Simulation summary

When CeNiGa in P-62m is calculated with PBEsol, the cell volume per atom is 17 A^3/atom.

We ran r2SCAN on Sr3Ti2Nb2O12 in R3 and found that its cell volume per atom is 13 A^3/atom.

We ran r²SCAN+rVV10 on potassium lead chloride (KPb2Cl5) in I4/mcm and found that its cell volume per atom is 27 A^3/atom. In the lab, KPb2Cl5 (P21/c) shows a volume of 27.44 Å³/atom (diffraction).

We ran r2SCAN on KRhIn3 in Pm-3m and found that its cell volume per atom is 28 A^3/atom.

When CaAl2Si2 in P-3m1 is calculated with PBEsol, the cell volume per atom is 21 A^3/atom. When CaAl2Si2 (P-3m1) is measured, the volume is 21.11 Å³/atom (diffraction).

When LaCuGe in P-6m2 is calculated with r2SCAN, the cell volume per atom is 22 A^3/atom.

We ran r²SCAN+rVV10 on Ba3NPo in Pm-3m and found that its cell volume per atom is 33 A^3/atom.

When Rh3PbGe2 in P6/mmm is calculated with r2SCAN, the cell volume per atom is 18 A^3/atom.